DFT results

r²SCAN gives EuSbO<sub>2</sub>Br in Cmcm, No. 63 a volume of 20 Å³ per atom. r²SCAN predicts that NbNiAu in P-6m2 has a volume of 15 Å³ per atom. r²SCAN gives Sn<sub>4</sub>Ir<sub>2</sub>La<sub>3</sub> in C2/m, No. 12 a volume of 26 Å³ per atom. Measurements on BaVO5SeF (Pbca) find a volume of 15.45 Å³/atom (293 K, diffraction). r²SCAN predicts that BaVO<sub>5</sub>SeF in Pbca, No. 61 has a volume of 16 Å³ per atom. r²SCAN gives AlAg<sub>2</sub>PdSc<sub>4</sub> in R-3m, No. 166 a volume of 19 Å³ per atom. When CsCd4As3 (P4/mmm) is measured, the volume is 27.29 Å³/atom (200 K, diffraction). r2SCAN+rVV10 gives CsCd4As3 in R-3m a volume of 28 Å³ per atom. r²SCAN gives Zn<sub>3</sub>Cu<sub>2</sub>Ta in P4/mmm, No. 123 a volume of 14 Å³ per atom. r²SCAN gives Au<sub>4</sub>Pd<sub>5</sub>Ni in P4/mmm, No. 123 a volume of 16 Å³ per atom.